First-principles data

When Ta3S2 [Aem2] is calculated with PBE, the average volume per atom is 18.5 Å3/atom. Experimentally, it has a volume of 18.05 Å³/atom (diffraction).
We ran PBEsol+D3(BJ) on BaSrO2 [R-3m] (-4.5% biaxial strain in the (0001) plane) (remark: without LO-TO splitting) and found that its highest Γ-point phonon frequency is 458 cm⁻¹.
When BiMnO2S [P4mm] is calculated with r²SCAN+rVV10, the magnetic moment per atom is 0.80 Bohr magnetons per atom.
We ran PET-OMat-S (machine-learned potential) on HfMo2VO8 [P-4m2] (remark: doubtful: it relaxed to a cell whose proportions differ from the given one's by over 8%) and found that its arithmetic mean of the Voigt and Reuss shear moduli is 44.73 GPa, its E_VRH is 123.4 GPa, its C11 is 296.6 GPa, its C12 is 161.0 GPa, its C13 is 115.7 GPa and its C33 is 205.1 GPa.
We ran SevenNet-l3i5 (machine-learned potential) on Ta3NbRu4 [I4/mmm] and found that its formation energy from the elements is -0.28 eV atom⁻¹.
We ran PBEsol on rock-salt ZrN (remark: without LO-TO splitting) and found that its highest Γ-point phonon frequency is 496 cm⁻¹.
When Cd3S2Se [P3m1] (-2% biaxial strain in the (10-10) plane) is calculated with PBEsol, the me* is 0.10 m_e.
When Al2B2N3Sb [Cm] is calculated with r²SCAN (remark: doubtful: it includes the strain energy of another functional's geometry), the formation energy from the elements is -0.58 eV atom⁻¹.
We ran LDA on Na9Ga4 [Cmcm] (+1% biaxial strain in the (001) plane) (remark: doubtful) and found that its density of states within about 0.4 eV of the Fermi energy is 0.399 states/eV per atom.
When Ru3Fe2AlO9 [Cmmm] is calculated with PBEsol (remark: not the ground state; doubtful), the average volume per atom is 10.5 Å3/atom.
When YScIn2N4 [R-3m] (-4.5% uniaxial strain along [11-20]) is calculated with PBEsol0, the computed VBM–CBM gap is 3.22 eV.
When 4H-Ge [P63/mmc] (-3% biaxial strain in the (0001) plane) is calculated with rSCAN, the average volume per atom is 21.8 Å3/atom. Measurements on unstrained Ge (Fd-3m) find a volume of 22.63 Å³/atom (298 K, diffraction).
When MgTe [Fm-3m] (+1.5% biaxial strain in the (001) plane) is calculated with HSE06@PBE, the computed direct gap Eg,dir is 2.944 eV. Experimentally, unstrained MgTe (F-43m) has a band gap of 3.6 eV.
When Cu3Sb2 [Pn-3m] is calculated with PET-OMat-S (machine-learned potential), the formation energy from the elements is 0.24 eV atom⁻¹.
We ran PBE+D3(BJ) on rock-salt InN (remark: doubtful) and found that its density of states within about 0.2 eV of the Fermi energy is 0.015 states/eV per atom.
We ran PBE+D3 on Na5AuO2S [P4/mmm] (-1.6% biaxial strain in the (001) plane) and found that its computed VBM–CBM gap is 1.99 eV.